CuNiCo2 (11-20) [R3m, no. 160], 7.4 Å slab by HSE12s => net magnetic moment 1.26 μB/atom
Co3FeY2 (10-10) [P63/mmc, no. 194], 4.4 Å slab by LDA+SOC => net magnetic moment 0.92 μB/atom
CoGaGe, (110) film, about 10 Å thick (on the ordered crystal's own axes), with Fe for the outermost Co by DFT (r2SCAN) => net magnetic moment 0.32 μB/atom
NiPt2Mg (100) [I4/mmm, no. 139], 3.9 Å slab by DFT (r2SCAN) => net magnetic moment 0.27 μB/atom
AgCeSi2 [Cmcm, no. 63] by vdW-DF2 => net magnetic moment 0.13 μB/atom
VW2GeSi5 [Fmm2], (100) surface, 6.8 Å film by DFT (PBEsol) => net magnetic moment 0.18 μB/atom
Cu2PtCo2 [Immm, no. 71] by DFT (PBEsol) => net magnetic moment 0.68 μB/atom
WIrCo2 [Cmcm], (110) surface, 9.1 Å film by DFT (r2SCAN) => net magnetic moment 0.60 μB/atom
SrMn2SiGe [Cmcm] by hybrid DFT (HSE06) => net magnetic moment 1.69 μB/atom
Hf2VS4Se2 [C2/m] by HSEsol => net magnetic moment 0.11 μB/atom
NiCs2Cl5 (100) [I4mm, no. 107], 18.0 Å slab by DFT (r2SCAN) => net magnetic moment 0.12 μB/atom
MnSrSb2 (100) [P4/nmm, no. 129], 4.4 Å slab by SCAN+rVV10 (remark: not the ground state) => net magnetic moment 1.04 μB/atom
Au2Co3Ta2 (0001) [R-3m, no. 166], 6.6 Å slab by BEEF-vdW => net magnetic moment 0.26 μB/atom
FePtO2 (11-20) [R-3m, no. 166], 8.3 Å slab by hybrid DFT (HSE06) => net magnetic moment 1.20 μB/atom
Cu3Pt2Co2 (001) [C2/m, no. 12], 11.9 Å slab by HISS => net magnetic moment 0.75 μB/atom
GaFe5V4 (110) [P4/mmm, no. 123], 4.0 Å slab by DFT (r2SCAN) (remark: doubtful) => net magnetic moment 0.33 μB/atom
iron digermanide, (100)-cut slab, thickness ≈ 9 Å, Si substituted for the outermost Ge by DFT (r2SCAN) => net magnetic moment 0.53 μB/atom
inverse Heusler CoMn2Ge [F-43m, no. 216] by DFT (r2SCAN) => net magnetic moment 1.78 μB/atom; vs experiment: saturation moment per atom 0.7475 μB (polycrystal, 5 K, SQUID)
Ce4Pd8CuPtGa6 [I-42m] by DFT (r2SCAN) (remark: doubtful: the cells may be in different spin or electronic states, so their differences needn't come from the stated change) => net magnetic moment 0.20 μB/atom
RhNdSi3 (100) [I4mm, no. 107], 4.2 Å slab by PBEsol+SOC => net magnetic moment 0.69 μB/atom
Co8Ir3Fe3 [Cmmm, no. 65] by DFT (PBEsol) => net magnetic moment 1.42 μB/atom
ferberite (FeWO4) [P2/c], (001) surface, 4.9 Å film by hybrid DFT (HSE06) => net magnetic moment 0.67 μB/atom
PdCo3Fe4 (100) [I4/mmm, no. 139], 5.8 Å slab by DFT (r2SCAN) => net magnetic moment 2.27 μB/atom
VZr2Se6 [R-3, no. 148], 2D slab, 2L by HISS => net magnetic moment 0.11 μB/atom